Formula & Space group & measured & Functional & V$_{RPA}$ [Å3/atom] \\
\hline
Cs$_5$BiH$_2$ & Cmmm & - & the RPA on the volume (on r²SCAN's orbitals) & 41.76 \\
NaAl(CO$_3$)(OH)$_2$ & Imma & volume 9.84 Å³/atom (diffraction) & the RPA on the volume (on PBEsol's orbitals) & 9.94 \\
ZrW$_2$B$_4$ & Immm & - & the RPA on the volume (on r²SCAN's orbitals) & 10.19 \\
Th$_3$IrH$_4$O$_4$ & P4/mbm & - & the RPA on the volume (on r²SCAN's orbitals) & 12.52 \\
La$_3$InO$_6$ & R3 & - & the RPA on the volume (on r²SCAN's orbitals) & 16.11 \\
Li$_5$AsO & P2$_1$/m & - & the RPA on the volume (on r²SCAN's orbitals) & 12.26 \\
Fr$_5$BiH$_2$ & Cmmm & - & the RPA on the volume (on r²SCAN's orbitals) & 43.48 \\
Ti$_3$VN$_4$ & Cmmm & - & the RPA on the volume (on r²SCAN's orbitals) & 9.38 \\
LaMgSi2 & Cmmm & - & the RPA on the volume (on r²SCAN's orbitals) & 21.30 \\